Simulation summary

When InGaAl10N10As2 in #1 is calculated with PET-OMat-S (machine-learned potential), the mean atomic volume is 12.8 Å^3/atom.
As measured, LaTaO4 (P21/c) has a volume of 13.63 Å³/atom (diffraction). When monoclinic LaTaO4 in P21/c is calculated with MACE-MPA-0 (machine-learned potential), the mean atomic volume is 14.0 Å^3/atom.
When Sc2Hf2PdPt11 in I4/mmm is calculated with DFT-PBEsol, the mean atomic volume is 15.5 Å^3/atom.
In the lab, Au3Cu (Pm-3m) shows a volume of 17.07 Å³/atom (diffraction). We ran EAM (force field) on Au3Cu in Pm-3m and found that its mean atomic volume is 15.3 Å^3/atom.
When HfZrAs2S2 in Imm2 is calculated with DFT-r2SCAN, the mean atomic volume is 19.1 Å^3/atom.
We ran r2SCAN+rVV10 on Sc3Ag2Ga4 in #12 and found that its mean atomic volume is 18.0 Å^3/atom.
Experiment gives Cu2HgSnSe4 (I-42m) a volume of 24.25 Å³/atom (diffraction). When stannite Cu2HgSnSe4 in #121 is calculated with DFT-r2SCAN, the mean atomic volume is 24.7 Å^3/atom.
When MgSc2In in C2/m is calculated with DFT-PBEsol, the mean atomic volume is 21.8 Å^3/atom.
In experiments on In2W3O12 (Pbcn), the volume is 18.38 Å³/atom (diffraction). When In2W3O12 in Pbcn is calculated with PET-MAD-S 1.6 (machine-learned potential), the mean atomic volume is 18.7 Å^3/atom.
We ran DFT-PBEsol on La3Ir2PtSn3 in #189 and found that its mean atomic volume is 22.6 Å^3/atom.
We ran DFT-PBEsol on calcium disulfide (CaS2) in #71 and found that its mean atomic volume is 22.5 Å^3/atom.
We ran DFT-HSE06 on RuPdAs in #216 and found that its mean atomic volume is 15.5 Å^3/atom.
We ran DFT-r2SCAN on FeCoPt6Ni6 in Cm and found that its mean atomic volume is 13.1 Å^3/atom.
When Zr2TaSe5Te in Cm is calculated with r2SCAN+D3(BJ), the mean atomic volume is 25.2 Å^3/atom.
When Ba3SrTaNbO9 in #156 is calculated with DFT-PBEsol, the mean atomic volume is 15.5 Å^3/atom.
When SrAl2S2Se2 in #66 is calculated with PET-OMAD-S+D3(BJ) (machine-learned potential), the mean atomic volume is 23.3 Å^3/atom.
When NiAl2 in #12 is calculated with EAM (force field), the mean atomic volume is 13.3 Å^3/atom.
We ran DFT-r2SCAN on Ti2V2N in #123 and found that its mean atomic volume is 13.2 Å^3/atom.
We ran DFT-HSE06 on Ga3Al2BAs6 in #8 and found that its mean atomic volume is 21.2 Å^3/atom.
As measured, ZrN (Fm-3m) has a volume of 11.99 Å³/atom (diffraction). We ran r2SCAN+SOC on rock-salt zirconium nitride and found that its mean atomic volume is 12.1 Å^3/atom.
We ran PET-MAD-S 1.6 (machine-learned potential) on YSc3BiTe3 in Amm2 and found that its mean atomic volume is 26.9 Å^3/atom.
When SrCaMg8Ge6 in I4/mmm is calculated with DFT-PBEsol, the mean atomic volume is 22.1 Å^3/atom.
We ran DFT-PBEsol on Ca2Cu2Ga in #15 and found that its mean atomic volume is 19.9 Å^3/atom.
We ran DFT-PBEsol on Pd8Al in #139 and found that its mean atomic volume is 14.4 Å^3/atom.
We ran PET-MAD-S 1.6+D3(BJ) (machine-learned potential) on Ba3TaN3 in #63 and found that its mean atomic volume is 22.8 Å^3/atom.
When ScZrIr2 in P4/mmm is calculated with DFT-r2SCAN, the mean atomic volume is 17.2 Å^3/atom.
We ran DFT-r2SCAN on Cs4CrS4 in I-42m and found that its mean atomic volume is 37.0 Å^3/atom.
Experimentally, SrPo (Fm-3m) has a volume of 39.23 Å³/atom (diffraction). We ran DFT-HSE06 on rock-salt strontium polonide and found that its mean atomic volume is 40.1 Å^3/atom.
We ran DFT-PBEsol on Fe5Ni6Cu in Cmmm and found that its mean atomic volume is 10.8 Å^3/atom.
When Ba2N2F in #15 is calculated with PET-MAD-S 1.6 (machine-learned potential), the mean atomic volume is 21.4 Å^3/atom.
We ran DFT-r2SCAN on ScPtGaAl in #36 and found that its mean atomic volume is 17.0 Å^3/atom.
When Cr2Al in #164 is calculated with DFT-r2SCAN, the mean atomic volume is 12.2 Å^3/atom.